Computed values

| crystal | symmetry | case | method | remark | result | measured |
|---|---|---|---|---|---|---|
| Pt2In3 | P-3m1, no. 164 | iron substituting for indium (Fe_In) (6-fold site), dopant: Fe, 5.56% | r2SCAN | - | a 4.539 Å; c 5.572 Å; average distance from the dopant site to its 6 nearest neighbors 2.684 Å; per-atom volume change ΔV/V0 -1.140 % | - |
| Y2PtZn5 | P21/m, no. 11 | nickel substituting for zinc (Ni_Zn) (9-fold site), 1/20 substitution | r2SCAN | - | a 4.095 Å; lattice constant b 8.909 Å; c 8.270 Å; average distance from the dopant site to its 9 nearest neighbors 2.692 Å; per-atom volume change ΔV/V0 -0.699 % | - |
| SrLaRu2Si2 | P4mm, no. 99 | - | r2SCAN | - | a 4.261 Å; c 7.451 Å | - |
| Rb12Zn6PTe11 | P1 | - | HSE06 | - | a 8.954 Å; lattice constant b 8.956 Å; c 15.99 Å | - |
| Ir2Si | Pnma, no. 62 | antimony substituting for silicon (Sb_Si), 1/8 substitution | r2SCAN | - | a 5.333 Å; lattice constant b 4.017 Å; c 7.746 Å; average distance from the dopant site to its 7 nearest neighbors 2.595 Å; per-atom volume change ΔV/V0 2.835 % | - |
| Ba2Pt5Au5 | Pmmm | Ca substituting for Ba (next to 6 Au and 12 Pt), 1 in 4 | r2SCAN | - | a 4.502 Å; lattice constant b 5.561 Å; c 9.730 Å; average distance from the dopant site to its 18 nearest neighbors 3.411 Å; per-atom volume change ΔV/V0 -1.512 % | - |
| trititanium aluminide | I4/mmm, no. 139 | - | r2SCAN | - | a 3.959 Å; c 8.491 Å | - |
| Ba3Si2As4 | C2/c, no. 15 | antimony substituting for arsenic (Sb_As) (next to 2 Si), 1/16 substitution | HSE06 | - | a 9.645 Å; lattice constant b 17.63 Å; c 7.804 Å; average distance from the dopant site to its 2 nearest neighbors 2.599 Å; per-atom volume change ΔV/V0 1.059 % | - |
| ErCuSi | P63/mmc, no. 194 | - | PBEsol | - | a 4.093 Å; c 7.375 Å | a = 4.129, c = 7.299 Å |
| FeHgO | C2/m | - | PBEsol | - | a 8.828 Å; lattice constant b 3.589 Å; c 6.148 Å; density 9.543 g/cm^3; nearest-neighbor distance averaged over all atoms 2.106 Å; β (conventional cell) 103.2 ° | - |
| Hf2VC3 | P-3m1, no. 164 | - | r2SCAN | - | a 3.175 Å; c 7.726 Å | - |
| Mo | Im-3m | Li substituting for Mo, 1 in 32 | r2SCAN | - | a 3.144 Å; average distance from the dopant site to its 8 nearest neighbors 2.747 Å; per-atom volume change ΔV/V0 -0.647 % | - |
| In5AlP3Sb3 | Cm, no. 8 | - | r2SCAN | - | a 14.42 Å; lattice constant b 4.364 Å; c 12.32 Å | - |
| MnCoGe | P63/mmc | Bi substituting for Co, 1 in 12 | PBEsol | - | a 4.037 Å; c 5.340 Å; average distance from the dopant site to its 11 nearest neighbors 2.781 Å; per-atom volume change ΔV/V0 7.186 % | - |
| CuHfP2 | P4/nmm | Co substituting for Cu, 1 in 8 | r2SCAN | - | a 3.576 Å; c 9.172 Å; average distance from the dopant site to its 8 nearest neighbors 2.441 Å; per-atom volume change ΔV/V0 -0.952 % | - |
| ordered Sn0.5Ge0.5 | P-1, no. 2 | antimony substituting for tin (Sb_Sn) (site 2 of 3), 1/12 substitution | r2SCAN | - | a 4.360 Å; lattice constant b 7.556 Å; c 11.41 Å; average distance from the dopant site to its 4 nearest neighbors 2.802 Å; per-atom volume change ΔV/V0 1.193 % | - |
| Sn2Ge6Se7Te | Pm | - | r2SCAN+rVV10 | - | a 9.154 Å; lattice constant b 3.921 Å; c 11.26 Å | - |
| KLi2As | R-3m | - | r2SCAN | - | a 4.427 Å; c 16.73 Å | - |
| Au3Cu2Ge | P4/mmm, no. 123 | - | r2SCAN | - | a 3.135 Å; c 9.598 Å; density 13.92 g/cm^3; nearest-neighbor distance averaged over all atoms 2.702 Å; shortest interatomic distance d_min 2.658 Å | - |
| Nb4HgAlC2 | Amm2 | - | r2SCAN | - | a 14.05 Å; lattice constant b 3.160 Å; c 5.479 Å; density 8.508 g/cm^3; nearest-neighbor distance averaged over all atoms 2.368 Å; average nearest-neighbor distance around Hg (CN = 12) 3.095 Å | - |
| Ti2FeCoSb2 | R3m | - | PBEsol | - | a 4.122 Å; c 20.34 Å; density 7.559 g/cm^3; nearest-neighbor distance averaged over all atoms 2.521 Å; shortest interatomic distance d_min 2.518 Å | - |
| PtPd9Ag2 | P4/mmm | - | r2SCAN | - | a 3.922 Å; c 11.92 Å | - |
| chalcopyrite cadmium tin arsenide | I-42d, no. 122 | zinc substituting for cadmium (Zn_Cd), 1/8 substitution | PBEsol | doubtful: the k-mesh, or the interpolation on it, may be too coarse | a 6.135 Å; c 11.76 Å | - |
| VRh | Cmmm | - | r2SCAN | - | a 5.744 Å; lattice constant b 6.700 Å; c 2.792 Å; density 9.510 g/cm^3; nearest-neighbor distance averaged over all atoms 2.488 Å; average nearest-neighbor distance around Rh (CN = 13) 2.721 Å | - |
| VNbO4 | P2/c, no. 13 | - | HSE06 | - | a 4.643 Å; lattice constant b 5.574 Å; c 5.017 Å; density 5.319 g/cm^3; nearest-neighbor distance averaged over all atoms 1.928 Å; β (conventional cell) 91.35 ° | - |
| HfZrTiS6 | P3m1, no. 156 | nitrogen substituting for sulfur (N_S) (site 1 of 6), 1/24 substitution | r2SCAN+D3(BJ) | - | a 3.563 Å; c 17.18 Å; average distance from the dopant site to its 3 nearest neighbors 2.060 Å; per-atom volume change ΔV/V0 -2.142 % | - |
| TaMoFe4 | F-43m | Re substituting for Mo, 1 in 4 | r2SCAN | - | a 6.815 Å; average distance from the dopant site to its 16 nearest neighbors 2.848 Å; per-atom volume change ΔV/V0 -0.315 % | - |
| La3TiBi5 | P63/mcm, no. 193 | - | r2SCAN | - | a 9.832 Å; c 6.474 Å; density 9.250 g/cm^3; nearest-neighbor distance averaged over all atoms 3.121 Å; average nearest-neighbor distance around Ti (CN = 8) 3.012 Å | a = 9.699, c = 6.465 Å (293 K, diffraction) |
| rock-salt niobium carbide | - | fluorine substituting for carbon (F_C), 1/16 substitution | PBEsol | - | a 4.469 Å; average distance from the dopant site to its 6 nearest neighbors 2.446 Å; per-atom volume change ΔV/V0 1.435 % | - |
| La2Pt3SnSi4 | C222, no. 21 | - | r2SCAN | - | a 6.119 Å; lattice constant b 6.141 Å; c 10.19 Å | - |
| W2MoVTe8 | Pmm2, no. 25 | niobium substituting for tungsten (Nb_W) (site 1 of 2), 1/4 substitution | r2SCAN+rVV10 | - | a 3.574 Å; lattice constant b 14.12 Å; c 6.189 Å; average distance from the dopant site to its 6 nearest neighbors 2.770 Å; per-atom volume change ΔV/V0 1.086 % | - |
| CaSi2O5 | P-1, no. 2 | tin substituting for silicon (Sn_Si) (site 5 of 5), 1/8 substitution | HSE06 | - | a 6.740 Å; lattice constant b 7.364 Å; c 7.654 Å; average distance from the dopant site to its 4 nearest neighbors 1.927 Å; per-atom volume change ΔV/V0 5.737 % | - |